First-principles data

Cu2Sb-type MnAlGe (P4/nmm) | OFR2 | density of states within about 0.2 eV of the Fermi level 0.345 states/eV per atom | spin polarisation near the Fermi level 29.32 % | largest spin moment on one atom 2.231 μB [measured: ordered moment = 1.4 μB (powder, for Mn, neutron diffraction)]
Zr2V3Mn (R-3m) | DFT (r2SCAN) (remark: without LO-TO splitting) | highest zone-center phonon 300 cm-1
MgSnF6 (magnesium hexafluorostannate) (Fm-3m, no. 225) | DFT (LDA) (remark: without LO-TO splitting) | highest zone-center phonon 668 cm-1
Ca4Sc4Ga2O13 (I-42m, no. 121) | DFT (r2SCAN) (remark: doubtful) | hole mass (harmonic mean over directions) 6.522 m_e
LaRh2Si2C (I4/mmm, no. 139), on the lattice of LaRh2Si2N | hybrid DFT (HSE06) | calculated band gap 0.00 eV
PbSe2 (lead diselenide) (Pa-3, no. 205), +2.4% biaxial strain in the (111) plane, other dimensions held | hybrid DFT (HSE06) | calculated smallest direct gap 1.311 eV | energy relative to the unstrained cell 8.965 meV/atom | mean in-plane stress, positive in tension 1.807 GPa
Cd5S3SeTe (Imm2, no. 44) | hybrid DFT (HSE06) (remark: doubtful) | hole mass (harmonic mean over directions) 0.588 m_e
Hf2SnTiO8 (Cmm2, no. 35) | DFT (r2SCAN) | calculated band gap 2.83 eV
Ca2PtFeN (P4/mmm, no. 123) | DFT (r2SCAN) | lattice constant a 4.904 Å | lattice constant c 3.734 Å | density 6.381 g/cm³ | mean distance to the nearest neighbour 2.344 Å | mean distance from Fe to its 2 nearest neighbours 1.867 Å
Sc2HfIr2 (P-3m1, no. 164), +2.25% uniaxial strain along [11-20], other dimensions held | DFT (r2SCAN) | mean distance to the nearest neighbour 2.761 Å | shortest distance from Sc to its first shell of neighbours 2.792 Å | longest distance from Sc to its first shell of neighbours 3.276 Å
Cd5HgS4Se2 (P3m1) | DFT-PBEsol | hole mass (harmonic mean over directions) 0.203 m_e | shear modulus (Hill average) 16.18 GPa | Young's modulus (Hill average) 44.38 GPa | elastic constant C11 80.43 GPa | elastic constant C12 49.14 GPa
Cd3SbBrCl2 (Pm, no. 6) | hybrid DFT (HSE06) | formation energy -0.78 eV/atom